DFT results

We ran r2SCAN on a (110) film of Y5RuCu4 (about 7 Å thick) and found that its density of states within about 0.2 eV of the Fermi level is 0.761 states/eV per atom. When a germanium atom occupying an aluminum lattice site in Rh2PtAl (No. 119) (1 in 8) is calculated with PET-OMAD-S (machine-learned potential), the substitution energy is 1.09 eV. We ran PBEsol on VGeSb (No. 129) and found that its bulk modulus is 130 GPa. When P substituting for C (site 1 of 2) in GeSi11C2 (R3m) (1 in 6) is calculated with r2SCAN+D3(BJ)-ATM, the density of states within about 0.4 eV of the Fermi level is 0.108 states/eV per atom. When Pb8Se5STe2 (No. 22) is calculated with HSE06 (remark: doubtful: the cell's symmetry or starting geometry may have kept it from a lower structure), the theoretical band gap is 0.67 eV. When Rh3NiGa2 (No. 164) is calculated with MACE-MPA-0 (machine-learned potential), the volume is 13.5 Å³ per atom. When a zinc atom occupying a platinum lattice site in Ru3PtPd2Si3 (No. 6) (1 in 4) is calculated with BEEF-vdW, the density of states within about 0.4 eV of the Fermi level is 0.707 states/eV per atom. We ran r2SCAN on Mo substituting for Ti in Ti2GaC MAX phase (P63/mmc) (1 in 16) and found that its density of states within about 0.4 eV of the Fermi level is 0.359 states/eV per atom. We ran HSE06 on the (001) surface of Ca2LaCu4Ga2 (C2/m) (16.1 Å film) (remark: doubtful) and found that its density of states within about 0.2 eV of the Fermi level is 0.472 states/eV per atom. When Ru3Ir2Co (P-3m1) is calculated with r2SCAN (remark: doubtful), the shear modulus (Hill average) is 195.8 GPa, the Young's modulus (Hill average) is 484.4 GPa, the elastic constant C11 is 621.1 GPa, the elastic constant C12 is 175.6 GPa, the elastic constant C13 is 144.8 GPa and the elastic constant C33 is 593.2 GPa. When a sheet of RhAlCl6 is calculated with PBEsol, the electron affinity is 4.73 eV. When a 2D form of RuS (No. 129) (2 layers) is calculated with optB88-vdW, the theoretical band gap is 0.00 eV. When the InAl3BAs5(11-20) surface (No. 160) (3.9 Å film) is calculated with HISS, the theoretical smallest direct gap is 2.484 eV. We ran PBEsol on the Sc6TaO12(10-11) surface (No. 148) (11.8 Å film) and found that its work function is 6.65 eV. We ran PBEsol on the Ir3CoSi2(1 1 0) surface (No. 26) (3.5 Å film) and found that its work function is 4.91 eV. We ran PBEsol on PdNi3 (No. 166) and found that its net magnetic moment is 0.55 μB per atom. As measured, Ni0.75Pd0.25 (alloy, Fm-3m) has a saturation moment per atom of 0.59 μB.